crystal  symmetry  system  functional  remark  work function [eV]  lab value
Al12Ta  -  (001)-oriented film, roughly 8 Å in thickness, outermost Al sites occupied by In  DFT-PBE  -  3.86  -
Ba2BiSb2 (001) surface  Immm, No. 71  d_slab = 10.0 Å  DFT-PBE  -  1.48  -
AuInPdSn (11-20) surface  P3m1, No. 156  d_slab = 6.3 Å  DFT-PBEsol  -  4.47  -
CNb2S2  -  substitutional Sb on the S site in a sheet, 12.5% Sb doping  DFT-PBEsol  doubtful  5.60  -
WMoSi4  C2/m  (100) surface, 3.9 Å film  revPBE  -  4.34  -
AsNb2P (010) surface  Pc, No. 7  d_slab = 4.8 Å  WC  -  4.59  -
ScAgGe  -  (10-10) film, about 8 Å thick (on the ordered crystal's own axes)  DFT-PBEsol  -  3.84  -
AuLiO (100) surface  I4/mmm, No. 139  d_slab = 9.2 Å  rev-vdW-DF2  -  6.19  -
AgCo2 (110) surface  I4/mmm, No. 139  d_slab = 3.8 Å  DFT-PBEsol  -  4.82  -
Hf2Pd  -  (100) film, about 8 Å thick, with Au for the outermost Pd  DFT-PBEsol  -  3.64  -
rhombohedral graphite (carbon)  R-3m, No. 166  two-dimensional (2D) nanosheet, 2 layers thick  HSE03  doubtful  4.32  C (P63/mmc): work function = 4.8 eV (film, 7 layers, Kelvin probe force microscopy in ultra-high vacuum)
silver (001) surface  -  d_slab = 6.2 Å  DFT-r2SCAN  -  4.29  work function = 4.64 eV (fcc, single crystal, (001) face)
CHf2N2Zr (10-10) surface  P-3m1, No. 164  d_slab = 5.6 Å  DFT-PBEsol  -  3.47  -
BrC2IY2  -  substitutional Cl on the Br site in a sheet, 1-in-4 replacement  DFT-r2SCAN  doubtful  4.28  -
BaAu2PbO4  C2/m  (010) surface, 5.7 Å film  revPBE  -  4.19  -
Al3Sn (100) surface  I4/mmm, No. 139  d_slab = 8.5 Å  revPBE+SOC  -  4.16  -